| Formula | Symmetry | Case | Theory | Remark | Result | experiment |
|---|---|---|---|---|---|---|
| Al1 B1 N2 | No. 156 | - | r²SCAN | - | hole conductivity effective mass (directional harmonic mean) 0.803 m_e | - |
| Ag | Fm-3m | +1.5% biaxial strain in the (001) plane | DFT-LDA | - | product of resistivity and electron mean free path in the ab plane 8.226 10⁻¹⁶ Ω m²; c-axis resistivity–mean free path product 8.304 10⁻¹⁶ Ω m²; total energy per atom referenced to zero strain 1.492 meV per atom; mean in-plane normal stress in the tension-positive convention 1.177 GPa | - |
| AgCuTi | P3m1 | - | r²SCAN | - | enthalpy of formation 0.14 eV per atom | - |
| N3 Ti2 Zr1 | No. 139 | - | GGA-PBEsol | - | volume per atom 10.3 A^3/atom | - |
| As1 B1 Ga1 N1 | No. 187 | - | PET-OMAD-S+D3(BJ) (machine-learned potential) | - | elastic stiffness constant C44 1.94 GPa; ν_H 0.311 | - |
| YNiSb | F-43m | - | PET-OMAD-S (machine-learned potential) | - | volume per atom 20.6 A^3/atom | volume 20.96 Å³/atom (diffraction) |
| Ba | Im-3m | - | GGA-PBEsol | - | highest zone-center phonon frequency of the computed cell 74.70 1/cm; ν_H 0.222; longitudinal wave speed c_L in a polycrystal 2.122 km s⁻¹; polycrystalline shear wave velocity 1.269 km s⁻¹; Debye temperature Θ_D from the average sound velocity 107.9 K | Poisson's ratio 0.28 (A2, 298 K), longitudinal speed of sound 2.08 km/s (295 K), transverse speed of sound 1160 m/s (295 K), Debye temperature 110 K (approximate value) |
| TiW2 | I4/mmm | - | PET-OMAD-S (machine-learned potential) | - | volume per atom 15.7 A^3/atom | - |
| Cd1 Ti2 | No. 139 | (001) biaxial strain, ε_∥ = +1.6%, ε_⊥ = 0 | vdW-DF-C09 | - | density of states within about 0.2 eV of the Fermi energy 0.666 states/eV per atom; average band velocity magnitude at E_F 2.678 10⁵ m/s; total energy per atom referenced to zero strain 6.708 meV per atom; mean in-plane normal stress in the tension-positive convention 3.663 GPa | - |
| C1 Si1 | No. 156 | +2% axial strain in the [11̄00] direction | GW (G0W0 from PBE) | - | calculated min. direct gap 2.991 eV | unstrained C1 Si1 (3C, F-43m): smallest direct gap 5.8 eV (X5v-X1c critical point transition, assigned with band calculation, reflectivity) |
| CdI2-type PdTe₂ | - | (0001) biaxial strain, ε_∥ = +1.6%, ε_⊥ = 0 | GGA-PBEsol | without LO-TO splitting | highest Γ-point phonon frequency 176 1/cm | - |
| C3 Hf1 Ti1 W1 | No. 156 | - | PET-OMAD-S (machine-learned potential) | - | G_Hill 176.3 GPa; Young's modulus (Voigt–Reuss–Hill average) 436.0 GPa; elastic stiffness constant C11 505.3 GPa; elastic stiffness constant C12 148.2 GPa; elastic stiffness constant C13 177.8 GPa; elastic stiffness constant C33 462.0 GPa | - |
| Al1 Cu1 Hf2 | No. 139 | using the Ti₂CuAl cell parameters | r²SCAN | - | product of resistivity and electron mean free path in the ab plane 6.018 10⁻¹⁶ Ω m²; c-axis resistivity–mean free path product 12.05 10⁻¹⁶ Ω m² | - |
| Be2 Ca1 P2 | No. 164 | - | optB88-vdW | - | calculated min. direct gap 1.522 eV | - |
| K3AgBr4 | Pm-3m | - | GGA-PBE | - | enthalpy of formation -1.42 eV per atom | - |
| Lu | P63/mmc | +2% uniaxial strain along [0001] | GGA-PBEsol | - | unit-cell edge length a 3.432 Å; unit-cell parameter c 5.455 Å; D_calc 10.44 g/cm³; mean nearest-neighbour distance 3.371 Å; shortest Lu–neighbor distance in the first coordination shell 3.371 Å; maximum distance from Lu to its first-shell neighbors 3.432 Å | unstrained Lu (hcp (A3), P63/mmc): a = 3.52, c = 5.57 Å; unstrained Lu (hcp, P63/mmc): density 9.835 g/cm³ (298 K) |
| Pb3 Y1 | No. 221 | - | PET-OMAD-S (machine-learned potential) | - | G_Hill 8.72 GPa; Young's modulus (Voigt–Reuss–Hill average) 24.82 GPa; elastic stiffness constant C11 55.04 GPa; elastic stiffness constant C12 52.51 GPa; elastic stiffness constant C44 23.36 GPa; ν_H 0.422 | - |
| fcc Pt | - | -2.4% axial strain in the [110] direction | DFT-LDA | - | density of states within about 0.2 eV of the Fermi energy 1.708 states/eV per atom; average band velocity magnitude at E_F 4.478 10⁵ m/s; direction-averaged Drude plasma frequency 9.133 eV; direction-averaged resistivity scaling figure of merit (ρ_0λ) 3.437 10⁻¹⁶ Ω m²; total energy per atom referenced to zero strain 6.135 meV per atom; tension-positive uniaxial stress -6.697 GPa | unstrained Pt (Fm-3m): plasma energy 5.1 eV |
| Al2 Li1 Pd1 | No. 225 | - | PET-OMAD-S (machine-learned potential) | - | bulk elastic modulus 103 GPa | - |
| Al1 B1 P2 | No. 160 | +1.6% axial strain in the [0001] direction | GGA-PBEsol | - | unit-cell edge length a 3.492 Å; unit-cell parameter c 18.13 Å; D_calc 2.595 g/cm³; mean nearest-neighbour distance 2.085 Å; shortest B–neighbor distance in the first coordination shell 1.981 Å; maximum distance from B to its first-shell neighbors 2.110 Å | - |
| B6 O1 | No. 166 | (0001)-plane biaxial strain: -3% | LAK | - | calculated min. direct gap 2.387 eV | - |
| C15 CaIr2 | Fd-3m | - | GGA-PBEsol | without LO-TO splitting | highest Γ-point phonon frequency 238 1/cm | - |
| Ga3 Pt2 | No. 164 | (0001)-plane biaxial strain: +1.5% | PBE+SOC | - | density of states within about 0.2 eV of the Fermi energy 0.222 states/eV per atom | - |
| Ga2NP | Pmc21 | - | PET-OMat-S (machine-learned potential) | - | volume per atom 15.9 A^3/atom | - |